Pr2Mn3Cu9As7 (P-6): calculated and measured properties

Volume: calculated: r²SCAN 16.13 Å³/atom | expt.: 16.13 Å³/atom (173 K, diffraction)